First-principles data

## CdHgZn2P2Cl2 (Pmm2)
GGA-PBEsol results
average volume per atom: 24.3 Å3/atom

## scandium aluminum nitride ScAlN2 (Cm, No. 8), (010) surface plane, thickness t = 15.4 Å
rev-vdW-DF2 results
remark: doubtful: it includes the strain energy of another functional's geometry
surface formation energy: 1.84 J/m2

## NaAg3Sb4Se7S (R3m)
GGA-PBEsol results
calculated density: 6.409 g/cm^3
mean nearest-neighbor separation: 2.799 Å
lattice parameter a: 8.096 Å
c-axis lattice parameter: 19.42 Å
mean separation ⟨d⟩ between silver and its 6 closest neighbors: 2.812 Å
mean separation ⟨d⟩ between sodium and its 6 closest neighbors: 2.863 Å

## Sc3PO7 (R3m, No. 160)
GGA-PBEsol results
hole conductivity effective mass (directional harmonic mean): 2.916 m_e

## hafnium zirconium oxide HfZr3O8 (Amm2, No. 38), neutral V(O) (site 4 of 6), 24-atom host supercell
HSE06@PBE results
computed widest gap in the density of states around E_F: 3.742 eV
computed energy separation between the highest filled and lowest empty states: 2.127 eV

## CuPt-ordered GaAlAs2, neutral V(As) (next to 1 Al and 3 Ga), 64-atom host supercell
GGA-PBE results
mean outward relaxation of the nearest neighbours around the defect: -0.221 Å
largest displacement magnitude among host-lattice atoms: 0.255 Å

## InGaAlAs3, (010) film, about 10 Å thick ({100} on the underlying tetragonal axes), with Sb for the outermost As
GGA-PBE results
conduction band minimum below the vacuum level: 4.08 eV

## boron nitride (BN) (Fmm2, No. 42), two-dimensional structure, 3 layers thick
rev-vdW-DF2 results
cleavage energy: 0.37 J/m2

## Si5GeC4 (Cm, No. 8)
r²SCAN results
remark: doubtful: it includes the strain energy of another functional's geometry
ΔE_f: 0.56 eV atom⁻¹

## S phase (MgCuAl2), neutral V(Al), 32-atom host supercell
r²SCAN results
DOS within ~0.4 eV of E_F: 0.288 states/eV per atom

## Sn2GeSe6 (P-31m, No. 162)
SevenNet-0+D3(BJ) (machine-learned potential) results
lowest zone-center optical phonon frequency (negative if imaginary): 39.52 cm^-1

## lithium silver chloride Li5AgCl6 (C2/m, No. 12)
HSE03 results
computed widest gap in the density of states around E_F: 5.111 eV
computed energy separation between the highest filled and lowest empty states: 5.111 eV

## LiSnCl3 (R3c), neutral Li-on-Sn antisite, 30-atom cell
GGA-PBE results
remark: doubtful
total magnetization of the cell: 1 Bohr magnetons
maximum spin magnetic moment on a single atom: 0.303 Bohr magnetons

## MgZrN2 (R-3m)
PET-OMAD-S (machine-learned potential) results
average volume per atom: 11.3 Å3/atom

## MgNi2O4 (I41/a)
rSCAN results
average volume per atom: 9.8 Å3/atom

## Sn3S2Se (Fmmm, No. 69)
MACE-MPA-0 (machine-learned potential) results
average volume per atom: 26.0 Å3/atom

## zirconium(IV) oxide (ZrO2) (P4_2/nmc, No. 137), (100) surface plane, thickness t = 7.2 Å
HSE06@PBE results
computed lowest direct band-gap energy E_dir: 5.373 eV
measured: ZrO2 (tetragonal, P42/nmc): smallest direct gap = 5.87 eV (film, nanostructure, 5 nm layers in Al2O3 nanolaminate, Al2O3 absorption subtracted, optical transmission and reflection)

## ZrPbH3 (Cmcm)
TPSS results
DOS within ~0.4 eV of E_F: 0.217 states/eV per atom

## CoAl6 intermetallic (Immm, No. 71), (010) surface plane, thickness t = 7.5 Å
MEAM (force field) results
surface formation energy: 1.07 J/m2

## hafnium zirconium nitride HfZrN2 (P-3m1, No. 164)
LDA results
DOS within ~0.4 eV of E_F: 0.252 states/eV per atom

## HfGeTi2O8 (P3, No. 143), N(O) (next to 1 Hf and 1 Ti), 12.5% N doping
r²SCAN results
remark: doubtful: the run may have ended in a false, metastable or unconverged electronic or spin state
computed energy separation between the highest filled and lowest empty states: 0.000 eV

## NiGaS2Br2 (Pmm2, No. 25)
LDA results
remark: doubtful
net magnetization: 0.00 Bohr magnetons per atom

## (11-20) GaAlNAs surface (R3m, No. 160), thickness t = 7.1 Å
PBE+D3 results
remark: doubtful: it includes the strain energy of another functional's geometry
surface formation energy: 0.45 J/m2

## titanium niobium oxide TiNbO4 (I-4m2, No. 119), (100) surface plane, thickness t = 5.9 Å
LDA results
computed VBM–CBM gap: 0.00 eV

## In2AlP2As (P3m1, No. 156)
rev-vdW-DF2 results
computed lowest direct band-gap energy E_dir: 0.709 eV

## lithium calcium germanate (Li2CaGeO4) (I-42m, No. 121)
MACE-MPA-0 (machine-learned potential) results
average volume per atom: 11.4 Å3/atom
measured: volume = 10.89 Å³/atom (diffraction)

## MoSeTe (R3m, No. 160), two-dimensional structure, 2 layers thick
WC results
remark: doubtful
conduction band minimum below the vacuum level: 3.51 eV

## indium gallium nitride InGaN2 (P-4m2, No. 115), neutral Ga(In), supercell size: 32 atoms, reference: pure elements
MACE-MPA-0 (machine-learned potential) results
formation energy: -1.10 eV

## MoSiC2 (R3m)
GGA-PBE results
DOS within ~0.4 eV of E_F: 0.494 states/eV per atom

## WMo3S4Se4 (Cm, No. 8), neutral V(Se) (site 4 of 4), supercell size: 24 atoms, reference: pure elements
AM05 results
remark: doubtful: it includes the strain energy of another functional's geometry
formation energy: 2.90 eV

## AuAg3 intermetallic (P-6m2, No. 187), neutral Au(Ag) (next to 12 Ag), 36-atom supercell, Ag-rich conditions
PET-MAD-S 1.6 (machine-learned potential) results
formation energy: -0.05 eV

## Ta2O5 (Cmmm)
SevenNet-l3i5+D3(BJ) (machine-learned potential) results
ΔE_f: -2.82 eV atom⁻¹
measured: Ta2O5 (phase not stated): formation enthalpy = -2040 kJ/mol (298 K)